Computed values

Calculations on ScYRb2SeS3 (space group Pm) with DFT (PBEsol) yield an average volume per atom of 25.7 Å³ per atom.
With DFT (r2SCAN), we obtain for half-Heusler IrHfSb an average volume per atom of 20.8 Å³ per atom.
Calculations on TiTaCo2Ge2 (space group P4mm) with SevenNet-0 (machine-learned potential) (remark: doubtful: it relaxed to a cell whose proportions differ from the given one's by over 8%) yield an average volume per atom of 14.4 Å³ per atom.
Calculations on Zr3S2Se4 (space group P-3m1) (-1% biaxial strain in the (0001) plane) with r2SCAN+D3(BJ) yield an average volume per atom of 24.2 Å³ per atom.
Calculations on Zn4CdSeTe4 (space group R3m) (+2.4% isotropic strain within the (10-10) plane) with hybrid DFT (HSE06) yield an average volume per atom of 29.9 Å³ per atom.
Calculations on Nb5WSn2 (space group P-4m2) with DFT (r2SCAN) yield an average volume per atom of 18.2 Å³ per atom.
Experiment gives unstrained TiIr3 (Pm-3m) a volume of 14.36 Å³/atom (diffraction). With SevenNet-0 (machine-learned potential), we obtain for L12 TiIr3 (space group Pm-3m) (+2% biaxial strain in the (001) plane) an average volume per atom of 14.7 Å³ per atom.
With BEEF-vdW, we obtain for RuYSi (space group P-6m2) an average volume per atom of 19.5 Å³ per atom.
With DFT (r2SCAN), we obtain for MgBaTeSe (space group Pm) an average volume per atom of 31.4 Å³ per atom.
With DFT (PBEsol), we obtain for Ni2MgAs2 (space group Fmmm) an average volume per atom of 15.3 Å³ per atom.
With PBEsol+D3(BJ), we obtain for AuSr2As (space group R3m) an average volume per atom of 30.2 Å³ per atom.
Calculations on Ga2SiS (space group I-42d) with vdW-DF2 yield an average volume per atom of 24.6 Å³ per atom.
With DFT (r2SCAN), we obtain for Ir2RhAl3 (space group Cmmm) (-1% biaxial strain in the (001) plane) an average volume per atom of 13.2 Å³ per atom.
Experiment gives BaFeO3 (R3m) a volume of 13.08 Å³/atom (293 K, diffraction). With DFT (r2SCAN), we obtain for BaFeO3 (space group Pm-3m) an average volume per atom of 12.2 Å³ per atom.
In experiments on HfO2 (P21/c), the volume is 11.53 Å³/atom (diffraction). With DFT-LDA, we obtain for monoclinic HfO2 (space group P21/c) an average volume per atom of 11.1 Å³ per atom.
Calculations on Pt2Sr2Si5Ge (space group Amm2) with DFT (PBEsol) yield an average volume per atom of 18.5 Å³ per atom.
With hybrid DFT (HSE06), we obtain for Sr6Ca2N4Se (space group R3m) an average volume per atom of 26.7 Å³ per atom.
Experimentally, SnO2 (P42/mnm) has a volume of 11.91 Å³/atom (diffraction). With hybrid DFT (HSE06), we obtain for SnO2 (tin dioxide) (space group P21) (remark: doubtful: this method may have relaxed the cell to another structure than the given one) an average volume per atom of 23.8 Å³ per atom.
With DFT (r2SCAN), we obtain for Ca4Sr2TeSe5 (space group C2) an average volume per atom of 28.8 Å³ per atom.
With vdW-DF2, we obtain for Pb2KRbSb2 (space group P4mm) an average volume per atom of 43.6 Å³ per atom.
Calculations on Ga2AgAsTe2 (space group I-4m2) with DFT (r2SCAN) yield an average volume per atom of 27.9 Å³ per atom.
With DFT (PBEsol), we obtain for TlKRb2I4 (space group P2/m) (+1.2% uniaxial deformation along [100]) an average volume per atom of 45.2 Å³ per atom.
Calculations on Sn6Au5Ni (space group R-3) with DFT (r2SCAN) yield an average volume per atom of 21.9 Å³ per atom.
Calculations on MnPdLaGe2 (space group F222) with DFT (r2SCAN) yield an average volume per atom of 19.6 Å³ per atom.
With PET-OMAD-S (machine-learned potential), we obtain for AlV2 (space group I4/mmm) an average volume per atom of 13.9 Å³ per atom.
Measurements on SiO2 (C2221) find a volume of 15.08 Å³/atom (diffraction). Calculations on SiO2 (space group C2221) with DFT (r2SCAN) yield an average volume per atom of 14.9 Å³ per atom.
With MACE-MPA-0 (machine-learned potential), we obtain for AlIn2AuO6 (space group P-1) an average volume per atom of 11.7 Å³ per atom.
Calculations on AgNi2AlO4 (space group I-42m) (+2.4% biaxial strain in the (110) plane) with SevenNet-l3i5 (machine-learned potential) yield an average volume per atom of 12.8 Å³ per atom.
With r2SCAN+rVV10, we obtain for Ni2NbCd (space group P4/mmm) an average volume per atom of 14.2 Å³ per atom.
With DFT (r2SCAN), we obtain for ZnBeS2 (space group P-4m2) (+3% isotropic strain within the (001) plane) an average volume per atom of 17.4 Å³ per atom.
In the lab, YN (Fm-3m) shows a volume of 14.65 Å³/atom (diffraction). With hybrid DFT (HSE06), we obtain for YN (yttrium nitride) (space group P63/mmc) an average volume per atom of 17.0 Å³ per atom.
With SCAN, we obtain for RuWVC (space group P-6m2) an average volume per atom of 12.0 Å³ per atom.